the copper gallium selenide CuGaSe2 [No. 156] was studied in r²SCAN, where its lattice constant a equals 3.965 Å, its lattice constant c equals 6.497 Å, its density equals 5.467 g/cm³ and its mean distance to the nearest neighbour equals 2.377 Å. When CuGaSe2 (chalcopyrite, I-42d) is measured, the density is 5.56 g/cm³. Within rVV10, Zr4Se3S5 [Cm] is found to have a formation energy of -1.5 eV/atom. ordered Ge0.5Si0.5O2 [No. 65] (under 16 GPa) was studied in mBJ, where its calculated band gap equals 5.7 eV. Within PET-OMat-S (machine-learned potential), the Y-Lu-Al compound YLuAl2 [No. 123] is found to have a highest zone-centre vibration of the computed cell of 285.4 cm⁻¹ and an energy of mixing from YAl and LuAl in the Pm-3m structure of 2.935 meV/atom. the molybdenum titanium telluride Mo2TiTe6 [No. 148] was studied in r2SCAN+rVV10, where its volume equals 26 Å³/atom. Within PBEsol, Ga3Al4P6Bi [No. 160] is found to have an elastic constant C33 of 140.3 GPa, an elastic constant C44 of 23.50 GPa, a Poisson's ratio (Hill average) of 0.320, a longitudinal speed of sound in a polycrystal of 5.490 km/s, a transverse speed of sound in a polycrystal of 2.824 km/s and an elastic Debye temperature of 338.1 K. Within PET-OMat-S (machine-learned potential), HfAuGa [F-43m] is found to have a shear modulus (Hill average) of 49.35 GPa, a Young's modulus (Hill average) of 130.6 GPa, an elastic constant C11 of 169.9 GPa, an elastic constant C12 of 100.3 GPa, an elastic constant C44 of 62.36 GPa and a Poisson's ratio (Hill average) of 0.324. Within WC, Rb6OTe2 [No. 225] (remark: doubtful: it includes the strain energy of another functional's geometry) is found to have a formation energy of -1.0 eV/atom. VIrPd [P63/mmc] (on the lattice of VIrCo) was studied in r²SCAN (remark: without LO-TO splitting), where its highest zone-center phonon frequency equals 361 cm-1. Within r2SCAN+rVV10, GeV2S4Se2 [No. 164] is found to have an elastic constant C13 of 13.52 GPa, an elastic constant C33 of 36.12 GPa, an elastic constant C44 of 12.32 GPa, a largest spin moment on one atom of 1.203 μB and a Poisson's ratio (Hill average) of 0.270. Within r²SCAN, Ca2CdAsSb [No. 36] (remark: doubtful) is found to have a mean electronic relative permittivity of 9.948 and a long-wavelength refractive index (mean over directions) of 3.154. TiRuRhGe [F-43m] was studied in PBEsol+SOC, where its density of states within about 0.2 eV of the Fermi level equals 1.235 states/eV per atom. the Zn-Sn compound ZnSn2 [No. 12] was studied in r2SCAN+D3(BJ)-ATM, where its volume equals 23 Å³/atom. Cd6HgSe3Te4 [No. 160] was studied in r²SCAN, where its lowest optical phonon at the zone centre (negative if imaginary) equals 15.09 cm⁻¹. the sodium beryllium nitride NaBeN [No. 194] was studied in DD-RSH-CAM, where its calculated smallest direct gap equals 2.999 eV. GeS2 [Pnnm] was studied in vdW-DF2, where its volume equals 25 Å³/atom. When GeS2 (I-42d) is measured, the volume is 22.88 Å³/atom (diffraction). Within PBEsol, the Ru-Co-Ni-Al compound RuCoNiAl3 [No. 99] (biaxial ε∥ = +1%, (001) plane) is found to have a density of states within about 0.2 eV of the Fermi level of 0.407 states/eV per atom, a Drude plasma energy (mean over directions) of 4.054 eV, a Drude plasma energy (in the basal plane) of 4.336 eV, a resistivity times mean free path, ρλ (mean over directions) of 15.69 10⁻¹⁶ Ω m², a resistivity times mean free path, ρλ (in the basal plane) of 13.08 10⁻¹⁶ Ω m² and a resistivity times mean free path, ρλ (along c) of 26.05 10⁻¹⁶ Ω m². Within PBEsol, Ge4SSeTe2 [No. 160] (biaxial ε∥ = -1%, (0001) plane) (remark: without LO-TO splitting) is found to have a highest zone-center phonon frequency of 229 cm-1. the zinc nickel antimonide ZnNiSb2 [No. 164] was studied in vdW-DF3-opt2, where its volume equals 20 Å³/atom. Within HSE12, the magnesium indium zirconium nitride MgIn2ZrN4 [No. 121] is found to have an elastic constant C13 of 122.6 GPa, an elastic constant C33 of 184.4 GPa, an elastic constant C44 of 79.84 GPa, a Poisson's ratio (Hill average) of 0.329, a longitudinal speed of sound in a polycrystal of 6.191 km/s and a transverse speed of sound in a polycrystal of 3.124 km/s. Ta3MoN2 [P3m1] was studied in PET-OMat-S (machine-learned potential), where its formation energy equals -0.7 eV/atom. Within LDA, Si3Al5 [Cmmm] is found to have a volume of 15 Å³/atom. the silver aluminum boride AgAl2B6 [No. 191] was studied in PBEsol, where its phonon-limited resistivity at 300 K equals 13 μΩ cm. Within PBEsol, Sc2CS [No. 160] (biaxial ε∥ = -1%, (0001) plane) is found to have an energy relative to the unstrained cell of 3.177 meV/atom and a mean in-plane stress, positive in tension of -3.163 GPa.